First-principles data

Formula & Space group & Method & Intrinsic resistivity at 300 K [micro-ohm cm] & experiment \\
\hline
MgZn2-type YbCd2 & - & r2SCAN & 17.5 & - \\
BaPt2Zn2 & I4/mmm & r2SCAN & 17.1 & - \\
AlB2-type HfB2 & P6/mmm & PBEsol & 4.8 & resistivity = 10 μΩ cm \\
RbKCu4Si2 & R-3m & PBEsol & 18.1 & - \\
LaPtSi & I41md & r2SCAN & 117.8 & resistivity = 230 μΩ cm (polycrystal, 300 K, four-probe a.c. bridge) \\
BaPt & P63/mmc & PBEsol & 29.8 & - \\
Ni2TaAl & Fm-3m & r2SCAN & 63.1 & - \\
NbBC & Cmcm & PBEsol & 15.0 & - \\